{"formula": "Bi₂Se₂Te", "sg": "Immm", "observed": "Bi2Se2Te (R-3m): volume = 29.43 Å³/atom (diffraction)", "xc": "r2SCAN", "average volume per atom [Å3/atom]": 34.7}
{"formula": "Y₄ScS₄", "sg": "I4/m", "case": "(100) surface, 8.4 Å thick film", "xc": "HISS", "electron work function [eV]": 2.26}
{"formula": "Sr₂PdCu₄Sb₃", "sg": "P4̄m2", "xc": "r2SCAN", "lattice constant a [Å]": 4.436, "unit cell dimension c [Å]": 10.70}
{"formula": "Y₂Sb", "sg": "P4/nmm", "xc": "HSE06", "remark": "doubtful: it includes the strain energy of another functional's geometry", "E_f [eV atom⁻¹]": -0.99}
{"formula": "ZrTiSn", "sg": "P6̄2m", "case": "(101̄0) surface, 19.3 Å thick film", "xc": "LDA", "density of electronic states g(E) within roughly 0.2 eV on either side of the Fermi level [states/eV per atom]": 0.940}
{"formula": "Co₂Ag₂Cu", "sg": "C2/m", "xc": "EAM (force field)", "average volume per atom [Å3/atom]": 13.9}
{"formula": "RuNi₂Cu", "sg": "P6̄m2", "case": "(112̄0) surface, 6.4 Å thick film", "xc": "HSE06", "density of electronic states g(E) within roughly 0.2 eV on either side of the Fermi level [states/eV per atom]": 0.557}
{"formula": "SrCa₂Mg₉", "sg": "R3̄m", "case": "neutral Vac(Mg) (site 3 of 3), 48-atom supercell, elemental reference states", "xc": "PBEsol", "energy of formation [eV]": 0.91}
{"formula": "Ir2NiCu2Al3", "sg": "Cmm2", "case": "neutral Cu vacancy, 32-atom cell", "xc": "HSE06", "density of electronic states g(E) within roughly 0.4 eV on either side of the Fermi level [states/eV per atom]": 0.347}
{"formula": "PtAgCu₂", "sg": "P4/mmm", "case": "Pd(Ag), sublattice concentration 1/8", "xc": "PBEsol", "substitution energy E_sub [eV]": -0.35}
{"formula": "V₂Mo₂Al₃", "sg": "R3̄m", "case": "(0001) surface, 12.3 Å thick film", "xc": "PBEsol+SOC", "density of electronic states g(E) within roughly 0.2 eV on either side of the Fermi level [states/eV per atom]": 0.789}
{"formula": "Ta₃WMo₈", "sg": "Immm", "case": "(001) surface, 9.5 Å thick film", "xc": "PBEsol", "surface energy per unit area [J/m^2]": 3.80}
{"formula": "Yb₃Pd₄", "sg": "R3̄", "case": "neutral Yb(Pd) (site 1 of 3), 28-atom cell, Pd-rich growth conditions", "xc": "r2SCAN", "remark": "doubtful: it includes the strain energy of another functional's geometry", "energy of formation [eV]": 3.57}
{"formula": "CaAgF₃", "sg": "R3c", "xc": "PBEsol", "polycrystalline shear modulus in the Voigt-Reuss-Hill approximation [GPa]": 16.47, "modulus of elasticity (Hill average) [GPa]": 45.35, "elastic stiffness constant C11 [GPa]": 102.4, "elastic stiffness constant C12 [GPa]": 69.20, "elastic stiffness constant C13 [GPa]": 51.45}
{"formula": "Mg₃Cd₂ZnSe₆", "sg": "P3m1", "case": "neutral Vac(Cd) (site 2 of 2), 48-atom supercell, elemental reference states", "xc": "r2SCAN+D3(BJ)-ATM", "remark": "doubtful: it includes the strain energy of another functional's geometry", "energy of formation [eV]": 3.90}
{"formula": "In₂Ga₃Al₂N₇", "sg": "Cm", "xc": "HSE06", "theoretical largest gap near E_F [eV]": 2.320, "theoretical energy gap between occupied and unoccupied states [eV]": 2.320}